Computed values

Within DFT-HSE06, HfTa3Pd2Si4 (Cm) is found to have a formation energy of -0.77 eV per atom. Within PET-OMat-S (machine-learned potential), Ca2AuN (R-3m) is found to have a shear modulus (Hill average) of 31.31 GPa, a Young's modulus (Hill average) of 79.00 GPa, an elastic constant C11 of 102.2 GPa, an elastic constant C12 of 31.15 GPa, an elastic constant C13 of 34.22 GPa and an elastic constant C33 of 93.50 GPa. In the lab, unstrained YC2 (I4/mmm) shows a volume of 13.95 Å³/atom (diffraction). Within DFT-HSE06, tetragonal yttrium dicarbide (uniaxial [110] strain of -1%) is found to have a volume of 13.7 Å³ per atom. ScPtPd2 (P4/mmm) (pressurized to 10 GPa) was studied in AM05, where its volume equals 14.6 Å³ per atom. TaCo2In (Fm-3m) was studied in MACE-MPA-0 (machine-learned potential), where its longitudinal speed of sound in a polycrystal equals 4.837 km/s, its transverse speed of sound in a polycrystal equals 2.306 km/s and its elastic Debye temperature equals 316.8 K. ScGaAl2N4 (Cm) was studied in PET-OMAD-S (machine-learned potential), where its volume equals 11.6 Å³ per atom. SrCu2Ga3 (P6/mmm) (in the SrPd2Ga3 lattice) was studied in DFT-PBEsol, where its calculated band gap equals 0.00 eV. Within r²SCAN+rVV10, SrSnO3 (C2/m) is found to have a formation energy of -2.43 eV per atom. Ca2SeS2 (C2/m) was studied in RPA@r²SCAN, where its formation energy equals -1.78 eV per atom. Within DFT-PBEsol, HfMoN (P4/nmm) is found to have a density of states within about 0.2 eV of the Fermi level of 0.398 states/eV per atom, a shear modulus (Hill average) of 155.9 GPa, a Young's modulus (Hill average) of 392.9 GPa, an elastic constant C11 of 499.1 GPa, an elastic constant C12 of 161.1 GPa and an elastic constant C13 of 157.6 GPa. Within DFT-r2SCAN, GaAl3N3P (Amm2) (pressurized to 1.5 GPa) is found to have a lattice constant a of 3.283 Å, a lattice constant b of 6.680 Å, a lattice constant c of 9.204 Å, a density of 3.680 g/cm³, a mean distance to the nearest neighbour of 1.977 Å and a shortest distance from Al to its first shell of neighbours of 1.930 Å. KMgTlF4 (I4mm) was studied in mBEEF, where its formation energy equals -3.05 eV per atom. Within DFT-PBEsol, Zn2SnGeN4 (I-4) is found to have a lowest optical phonon at the zone centre (negative if imaginary) of 150.1 cm⁻¹. Ba5SrB2P2O6 (P-6m2) was studied in DFT-r2SCAN, where its formation energy equals -2.51 eV per atom. Within DFT (LDA), BaSr3Te4 (P4/mmm) is found to have a calculated smallest direct gap of 1.568 eV. Within sX-LDA, Ga3Al2Bi3Sb2 (C2) (biaxial ε_∥ = +0.8%, (001) plane) is found to have a calculated band gap of 0.00 eV. Within PET-MAD-S 1.6 (machine-learned potential), K2WO2F4 (C2/m) is found to have an elastic Debye temperature of 247.9 K. Experiment gives unstrained HgTe (F-43m) a density of 8.079 g/cm³ (single crystal, 290 K). HgTe (mercury telluride) (P3221) (biaxial ε_∥ = -2%, (11-20) plane) was studied in DFT-HSE06, where its lattice constant a equals 4.649 Å, its lattice constant c equals 10.12 Å, its density equals 8.494 g/cm³, its mean distance to the nearest neighbour equals 2.703 Å, its shortest distance from Hg to its first shell of neighbours equals 2.702 Å and its longest distance from Hg to its first shell of neighbours equals 2.705 Å. In2Al2PSb3 (Pmm2) was studied in DFT-r2SCAN (remark: without LO-TO splitting), where its highest zone-center phonon frequency equals 350 cm⁻¹. When unstrained Ni3Al (Pm-3m) is measured, the density is 7.5 g/cm³. Within DFT-r2SCAN, γ′-trinickel aluminide (uniaxial [001] strain of +1%) is found to have a density of 7.671 g/cm³, a mean distance to the nearest neighbour of 2.484 Å, a shortest distance from Ni to its first shell of neighbours of 2.484 Å, a longest distance from Ni to its first shell of neighbours of 2.501 Å and a mean transverse strain of -0.365 %. Within PBEsol+D3, CsRbH2I4 (I422) is found to have a volume of 38.0 Å³ per atom. Al6AsSb5 (P3m1) (in the Ga6AsSb5 lattice) was studied in HISS, where its calculated band gap equals 1.45 eV. Experiment gives SnO2 (P42/mnm) a refractive index of 2.04. SnO2 (tin dioxide) (Fddd) was studied in G0W0+BSE, where its refractive index at 589 nm with excitons equals 1.939. Within DFT-PBEsol, Al4PAs3 (R3m) (pressurized to 6 GPa) is found to have a calculated smallest direct gap of 2.029 eV. Within DFT-r2SCAN, Mg2AlGa3O8 (R-3m) (under +1.5% shear between [11-20] and [1-100]) is found to have an energy relative to the unstrained cell of 0.728 meV/atom and a shear stress of 1.535 GPa. Within DFT (LDA), CdZn4Te4S (I-4) is found to have a hole mass (harmonic mean over directions) of 0.212 m_e, a shear modulus (Hill average) of 25.21 GPa, a Young's modulus (Hill average) of 65.97 GPa, an elastic constant C11 of 85.57 GPa and an elastic constant C12 of 40.08 GPa. Within SCAN, ScZn4Al (F-43m) is found to have a density of states within about 0.2 eV of the Fermi level of 0.461 states/eV per atom. Within ωB97X, CaVZnF6 (P312) is found to have a largest spin moment on one atom of 2.698 μB. Sr4GeTe5 (I4/mmm) was studied in DFT-PBEsol, where its elastic constant C13 equals 9.75 GPa, its elastic constant C33 equals 92.39 GPa, its elastic constant C44 equals 13.65 GPa, its Poisson's ratio (Hill average) equals 0.251, its longitudinal speed of sound in a polycrystal equals 3.629 km/s and its transverse speed of sound in a polycrystal equals 2.092 km/s. MoMn2O6 (P-31m) was studied in DFT-r2SCAN, where its density of states within about 0.2 eV of the Fermi level equals 0.195 states/eV per atom, its spin polarisation near the Fermi level equals 47.78 % and its largest spin moment on one atom equals 2.990 μB. Within optB88-vdW, Ba3HfTi2P6 (C2/m) is found to have a calculated band gap of 0.00 eV. Within DFT-PBEsol, NaLaSe2 (R-3m) (remark: without LO-TO splitting) is found to have a highest zone-center phonon frequency of 177 cm⁻¹.